Calculated properties

We ran rev-vdW-DF2 on monoclinic VReSe₃Te (Pm) (-3% (001) biaxial strain) and found that its average volume per atom is 21.1 Å3/atom.

When Zr6C (P-31m) is calculated with DFT-r2SCAN, the average volume per atom is 21.3 Å3/atom.

When monoclinic GeSi₁₃ (Cm) (-1.6% uniaxial strain parallel to [010]) is calculated with Tersoff (force field), the average volume per atom is 20.1 Å3/atom.

We ran HSE06+D3 on trigonal Ga₃AlTeSe₃ (P3m1) (+1.5% (0001) biaxial strain) and found that its average volume per atom is 27.2 Å3/atom.

When alpha-BeI2 (Ibam) is calculated with r²SCAN+D3(BJ), the average volume per atom is 34.5 Å3/atom. When it is measured, the volume is 34.29 Å³/atom (diffraction).

We ran DFT-r2SCAN on tetragonal TaNbZn₄Tl₂ (P4/mmm) (+1% (110) biaxial strain) and found that its average volume per atom is 17.3 Å3/atom.

We ran DFT-PBEsol on Sc5NbRu8In2 (P2/m) and found that its average volume per atom is 15.9 Å3/atom.

When cubic HfCu₄Zn (F-43m) (-1% uniaxial strain parallel to [110]) is calculated with PET-OMat-S (machine-learned potential), the average volume per atom is 13.7 Å3/atom.

We ran vdW-DF3-opt2 on rhombohedral SrTl₂As₂ (R-3m) and found that its average volume per atom is 30.4 Å3/atom.

When monoclinic SrMg₃PbN₄ (Cm) (+1.5% uniaxial strain parallel to [001]) is calculated with DFT-r2SCAN, the average volume per atom is 14.8 Å3/atom.

We ran DFT-r2SCAN on tetragonal Co₄Rh (I4/m) (under 8 GPa pressure) and found that its average volume per atom is 11.2 Å3/atom.

When orthorhombic TiNbRu₃Al₃ (Pmm2) is calculated with vdW-DF3-opt2, the average volume per atom is 14.8 Å3/atom.

When C2H4O2SSe (Pc) is calculated with r²SCAN+D3(BJ), the average volume per atom is 11.5 Å3/atom. Experimentally, it has a volume of 11.87 Å³/atom (173 K, diffraction).

When TaCu6Al5 (Cmmm) is calculated with DFT-HSE06, the average volume per atom is 13.7 Å3/atom.

When monoclinic Zr₂TiNbSi₄ (Pm) is calculated with DFT-PBEsol, the average volume per atom is 16.1 Å3/atom.

We ran MS2 on tetragonal hafnium titanate (HfTiO₄) (P-42₁m) and found that its average volume per atom is 11.4 Å3/atom.

When alpha-TeO2 (P41212) is calculated with DFT-r2SCAN, the average volume per atom is 14.9 Å3/atom. Experiment gives it a volume of 14.70 Å³/atom (diffraction).

When wurtzite aluminum monophosphide is calculated with CHGNet 0.3.0 (machine-learned potential), the average volume per atom is 20.9 Å3/atom.

We ran DFT-r2SCAN on tetragonal Ta₂TiWCo₈ (P-4m2) (under 6 GPa pressure) and found that its average volume per atom is 12.3 Å3/atom.

We ran PET-OMat-S (machine-learned potential) on PrFe2C2 (I4/mmm) and found that its average volume per atom is 12.2 Å3/atom.

When La5Cd2Sn (I4/mcm) is calculated with PET-OMat-S (machine-learned potential), the average volume per atom is 32.4 Å3/atom.

When tetragonal Ca₂HfTiO₆ (P4/mbm) is calculated with DFT-r2SCAN, the average volume per atom is 12.1 Å3/atom.

When PtSnMoTe6 (P3m1) is calculated with r²SCAN+rVV10, the average volume per atom is 27.9 Å3/atom.

We ran DFT-r2SCAN on trigonal TaTi₃Bi₂P₂ (P3m1) and found that its average volume per atom is 18.9 Å3/atom.